Calculated properties

At the PBEsol level, Ga3NP2 (P3m1, no. 156) shows a bulk modulus of 99 GPa.
Experimentally, LiCl (Fm-3m) has a shear modulus of 19.3 GPa, a Young's modulus of 47.97 GPa (NaCl structure, polycrystal, 298 K, Voigt-Reuss-Hill average of single-crystal constants, from single-crystal elastic constants), a C11 of 48.99 GPa (NaCl type, single crystal, 299 K, adiabatic), a C12 of 23.1 GPa (single crystal, 300 K) and a C44 of 24.6 GPa (single crystal, 300 K). At the PBEsol level, rocksalt lithium chloride shows a shear modulus (Hill average) of 23.99 GPa, a Young's modulus (Hill average) of 58.69 GPa, an elastic constant C11 of 64.36 GPa, an elastic constant C12 of 20.87 GPa and an elastic constant C44 of 25.61 GPa.
Measurements on PtGa2 (Fm-3m) find a volume of 17.21 Å³/atom (diffraction). At the MACE-MPA-0 (machine-learned potential) level, fluorite-type PtGa2 (Fm-3m, no. 225) shows a volume of 18.1 Å³ per atom.
According to r2SCAN, intermetallic Zr2Ag (I4/mmm, no. 139) (+1.5% biaxial strain in the (001) plane) has a resistivity times mean free path, ρλ (in the basal plane) of 19.69 10⁻¹⁶ Ω m², a resistivity times mean free path, ρλ (along c) of 19.98 10⁻¹⁶ Ω m², an energy relative to the unstrained cell of 2.778 meV/atom and a mean in-plane stress, positive in tension of 1.421 GPa.
In the lab, unstrained Li3Sb (Fm-3m) shows a volume of 17.75 Å³/atom (diffraction). At the PBEsol+D3(BJ) level, Li3Sb (Fm-3m) (-2.25% uniaxial strain along [111]) shows a volume of 15.6 Å³ per atom.
At the r2SCAN level, delafossite LaCuO2 (R-3m) (remark: doubtful: it includes the strain energy of another functional's geometry) shows an energy of formation of -2.54 eV per atom.
At the PBEsol level, intermetallic YCd (Pm-3m, no. 221) shows a density of states within about 0.2 eV of the Fermi level of 1.151 states/eV per atom, a mean Fermi velocity of 3.028 10⁵ m/s, a shear modulus (Hill average) of 30.70 GPa, a Young's modulus (Hill average) of 79.47 GPa, an elastic constant C11 of 86.07 GPa and an elastic constant C12 of 53.62 GPa.
According to PBEsol, RbLuS2 (R-3m) has an elastic constant C13 of 27.19 GPa, an elastic constant C33 of 91.45 GPa, an elastic constant C44 of 30.41 GPa, a Poisson's ratio (Hill average) of 0.238, a longitudinal speed of sound in a polycrystal of 4.112 km/s and a transverse speed of sound in a polycrystal of 2.412 km/s.
At the LDA level, RuB2-type osmium diboride (remark: doubtful: it includes the strain energy of another functional's geometry) shows an energy of formation of -0.22 eV per atom.
According to PBEsol, B2 PdCu (Pm-3m, no. 221) (remark: doubtful) has a density of states within about 0.2 eV of the Fermi level of 0.716 states/eV per atom.
According to vdW-DF, BaAlSiH (P3m1, no. 156) (-2.4% uniaxial strain along [0001], other dimensions held) has a theoretical smallest direct gap of 1.282 eV.
At the PBEsol level, ordered Zn0.25Hg0.75Te (P-43m, no. 215) shows a shear modulus (Hill average) of 15.37 GPa, a Young's modulus (Hill average) of 41.33 GPa, a highest zone-centre vibration of the computed cell of 167.9 cm⁻¹, an energy of mixing from ZnTe and HgTe in the F-43m structure of 8.402 meV/atom, a Poisson's ratio (Hill average) of 0.345 and a longitudinal speed of sound in a polycrystal of 2.957 km/s.
Experiment gives Ag (Fm-3m) a plasma energy of 9.2 eV (optical constants). According to r2SCAN, silver has a density of states within about 0.2 eV of the Fermi level of 0.257 states/eV per atom, a mean Fermi velocity of 14.73 10⁵ m/s, a Drude plasma energy (mean over directions) of 9.342 eV and a resistivity times mean free path, ρλ (mean over directions) of 8.487 10⁻¹⁶ Ω m².
At the PBEsol level, TaNb2N3 (tantalum niobium nitride) (P-6m2, no. 187) (remark: doubtful) shows a density of states within about 0.2 eV of the Fermi level of 0.092 states/eV per atom.
At the PET-OMAD-S (machine-learned potential) level, In2AlPSb2 (I-4m2, no. 119) (remark: without LO-TO splitting) shows a top optical phonon of 321 cm⁻¹.
Experiment gives GeTe (R3m) a hole mass of 0.3 m_e (2e+20 carriers per cm³, density-of-states). At the GLLB-SC level, alpha-germanium telluride (R3m, no. 160) (+2% biaxial strain in the (0001) plane, other dimensions held) shows a hole mass (harmonic mean over directions) of 0.290 m_e.
According to r2SCAN, intermetallic WIr2Al (P4/mmm, no. 123) has a volume of 14.1 Å³ per atom.
In the lab, Ru2Ir (alloy, P63/mmc) shows a bulk modulus of 316 GPa (X-ray diffraction in a diamond anvil cell). At the PBEsol level, intermetallic Ru2Ir (P-3m1, no. 164) shows a bulk modulus of 359 GPa.
According to PBE, rock-salt YAs (Fm-3m) (-4.5% biaxial strain in the (001) plane, other dimensions held) has a theoretical band gap of 0.00 eV.
At the LDA level, antiperovskite Ti3InC shows a density of states within about 0.2 eV of the Fermi level of 0.670 states/eV per atom, a shear modulus (Hill average) of 102.3 GPa, a Young's modulus (Hill average) of 256.0 GPa, an elastic constant C11 of 340.7 GPa, an elastic constant C12 of 87.35 GPa and an elastic constant C44 of 88.62 GPa.
At the PET-MAD-S 1.6 (machine-learned potential) level, TaWRuC (tantalum tungsten ruthenium carbide) (P-6m2, no. 187) (remark: without LO-TO splitting) shows a top optical phonon of 660 cm⁻¹.
In experiments on CdAl2Se4 (I-4), the band gap is 3.08 eV (13 K, optical energy gap). According to LDA, defect chalcopyrite cadmium aluminum selenide (I-4, no. 82) has a theoretical band gap of 2.03 eV.
In the lab, V3Si (Pm-3n) shows a formation enthalpy of -154.9 kJ/mol (cubic). According to PBE, A15 trivanadium silicide (remark: doubtful: it includes the strain energy of another functional's geometry) has an energy of formation of -0.46 eV per atom.
At the PBEsol level, intermetallic LiIn (Pm-3m, no. 221) (on the lattice of LiAg) shows a density of states within about 0.2 eV of the Fermi level of 0.223 states/eV per atom, a mean Fermi velocity of 13.23 10⁵ m/s, a Drude plasma energy (mean over directions) of 8.367 eV and a resistivity times mean free path, ρλ (mean over directions) of 9.704 10⁻¹⁶ Ω m².